DFT-r2SCAN gives cerium tungsten oxide (Ce2W9O27) [Pmmm] a density ρ of 7.64 g/cc, a cohesive energy per atom of 6.62 eV per atom and a DOS at EF of 0.168 per eV per atom. r2SCAN+U predicts that rubidium nickel palladium fluoride (Rb2NiPdF6) [I4/mmm] has a heat of formation of -2.34 eV per atom. r2SCANh predicts that strontium gadolinium aluminum oxide (SrGd2Al2O7) [I4/mmm] has a theoretical smallest direct gap of 5.36 eV, a density ρ of 7.00 g/cc and a formation energy with respect to competing phases of -19 meV atom⁻¹. r2SCAN+U gives cadmium iron fluoride (CdFe2F6) [C2/m] (remark: the magnetic order is undecided) a magnetization M of 0.00 μ_B/atom. DFT-r2SCAN gives B2BeC2 [P63/mmc] a heat of formation of -0.12 eV per atom. DFT-r2SCAN predicts that TiNb2Ge2 [P4/mbm] (no spin) has a shear elastic modulus of 108 GPa and an elastic modulus of 270 GPa. DFT-r2SCAN predicts that radium lanthanum osmium oxide (Ra2LaOsO6) [Fm-3m] has an average volume per atom of 16.3 Å³ per atom. r2SCAN+rVV10 predicts that half-Heusler HfPbPt [F-43m] has a bulk modulus K of 145 GPa. r2SCAN+rVV10 predicts that Mg3O8 [R-3m] has a density ρ of 2.82 g/cc, a formation energy with respect to competing phases of 246 meV atom⁻¹ and a cohesive energy per atom of 4.00 eV per atom. r2SCAN with spin-orbit coupling predicts that lanthanum tin telluride (La2SnTe3) [P42/nmc] has a spin splitting at the top of the valence band with the r2SCAN meta-GGA of 0.000 meV, a r2SCAN Rashba coefficient αR at the valence band maximum of 0.00 eV Å, a conduction-band-edge spin splitting calculated with r²SCAN of 0.000 meV, a r2SCAN Rashba coefficient αR at the CBM of 0.00 eV Å and a valley splitting Δv of the valence band edge at the r²SCAN level of 0.000 meV. DFT-HSE06 gives zinc rhodium oxide spinel a theoretical electronic band gap of 2.92 eV. Measurements on it find a band gap of 2.1 eV (normal spinel, approximate; ligand-field gap). r2SCAN+U predicts that lithium manganese iron oxide (Li4MnFe3O8) [C2/m] has a magnetization M of 0.00 μ_B/atom. DFT-PBE predicts that perovskite erbium chromite has a shear elastic modulus of 96 GPa and an elastic modulus of 247 GPa. DFT-PBE gives the Eu-Ga compound Eu3Ga8 [Immm] a heat of formation of -0.52 eV per atom. DFT-r2SCAN predicts that strontium manganese germanide (SrMnGe) [P4/nmm] has a shear elastic modulus of 35.8 GPa and an elastic modulus of 86 GPa. r2SCAN+U+rVV10 gives cubic perovskite cesium manganese chloride an average volume per atom of 26.4 Å³ per atom. Experiment gives CsMnCl3 (R3m) a volume of 28.11 Å³/atom (diffraction). DFT-PBE predicts that Al2BeS3Se [Imm2] has a theoretical smallest direct gap of 1.70 eV. DFT-r2SCAN gives molybdenum mononitride [R3m] (NM calculation) an average volume per atom of 10.4 Å³ per atom. In experiments on MoN (P63mc), the volume is 10.01 Å³/atom (diffraction). DFT-HSE06 gives lithium metaarsenate [C2/c] a theoretical electronic band gap of 5.33 eV. HSEsol gives LiTl2F3 [Cmcm] a heat of formation of -2.06 eV per atom. r2SCAN+U with independent particles and r2SCAN+U's gap, at long wavelengths predicts that lithium calcium vanadium oxide (LiCaVO4) [I212121] (gap: own, wavelength: 589, thickness: 500) has a long-wavelength refractive index (IPA) of 2.03 and an IPA birefringence Δn(0) in the static limit of 0.085. DFT-r2SCAN gives cesium manganese fluoride (CsMnF4) [Pbam] a density ρ of 4.37 g/cc, a formation energy with respect to competing phases of -5 meV atom⁻¹ and a cohesive energy per atom of 4.25 eV per atom. a learned potential, which relaxed it where DFT didn't predicts that CoO6Se2Zn [P21/c] has a MLFF-relaxed volume of 11.21 Å³ per atom, a formation energy ΔEf predicted by a machine-learned interatomic potential (MLIP) for its own relaxed structure of -1.224 eV per atom and an energy above hull (E_hull) from relaxation with only a machine learning interatomic potential of 17 meV atom⁻¹. DFT-PBE gives gadolinium oxide [Pnma] a density ρ of 7.95 g/cc, a formation energy with respect to competing phases of 105 meV atom⁻¹ and a cohesive energy per atom of 6.70 eV per atom. Measurements on Gd2O3 (Ia-3) find a density of 7.61 g/cm³.